Compound  Symmetry  Theory  Calculated band gap [eV]  experiment
tetragonal O3SrTi  -  GGA-PBE  1.98  band gap = 3.22 eV (perovskite, single crystal, 8 K, photoluminescence)
monoclinic AlInN4Sc2  P2/m  WC  1.35  -